Simulation summary

Formula, Space group, Case, experimental value, Theory, Result
TiSi, Cmmm, "neutral Si vacancy, 32-atom cell, Ti-rich", -, DFT-PBEsol, E_form 1.04 eV
WZ gallium(III) arsenide, -, -, GaAs (F-43m): volume 22.59 Å³/atom (diffraction), PET-OMAD-S (machine-learned potential), atomic volume 22.7 Å³ per atom
GaAlN2, "P3m1, No. 156", "(11-20) surface, 4.8 Å thin film", -, DFT-PBE, surface energy γ 1.98 J m⁻²
CsRb3, "Fm-3m, No. 225", "(110) surface, 12.0 Å thin film", -, DFT-PBEsol, surface energy γ 0.09 J m⁻²
Co2Ag2SiGe3, Pm, -, -, r²SCAN+rVV10, N(E) within ~0.4 eV of EF 0.407 states/eV per atom
elemental silver, -, "(0001)-oriented film, about 7 Å thick, with cobalt in place of the outermost silver", -, RPBE, N(E) within ~0.2 eV of EF 1.928 states/eV per atom; electron spin polarization in an energy window around EF -82.26 %; largest atomic spin magnetic moment 1.971 μB
CoPt, "P2/m, No. 10", "(001) surface, 19.4 Å thin film", -, DFT (r2SCAN), N(E) within ~0.2 eV of EF 0.863 states/eV per atom; electron spin polarization in an energy window around EF -63.86 %; largest atomic spin magnetic moment 2.099 μB
SiGe, Cmc21, "neutral Li interstitial, under +2.4% of biaxial strain in the (10-10) plane, 32-atom cell", -, DFT-PBE, computed energy of the lowest unoccupied state relative to the highest occupied state 0.000 eV
HfZr, "R-3m, No. 166", "point defect V(Hf)[0], supercell of 32 atoms, under zirconium-rich conditions", -, DFT-PBEsol, E_form 2.21 eV
HfMoN2, "P-6m2, No. 187", -, -, DFT (r2SCAN), N(E) within ~0.4 eV of EF 0.406 states/eV per atom
IrCoAl2, "Fm-3m, No. 225", "(110) surface, 12.4 Å thin film", -, DFT (LDA), N(E) within ~0.2 eV of EF 0.412 states/eV per atom
CdZnS2, "R3m, No. 160", -, -, DFT-PBEsol, atomic volume 21.9 Å³ per atom
LuInO3, "C2/m, No. 12", "(100) surface, 11.7 Å thin film", -, DFT-PBE, electron affinity 4.17 eV
In6TeSSe4, "Cm, No. 8", -, -, HSE06@PBE, computed minimum direct band gap 1.361 eV
zirconium orthosilicate, -, "(001)-oriented film, film thickness ~8 Å", -, DFT-PBE, E_vac − E_VBM 7.38 eV
Ga5As2Sb3, "Imm2, No. 44", "(100) surface, 6.3 Å thin film", -, WC, electron affinity 4.54 eV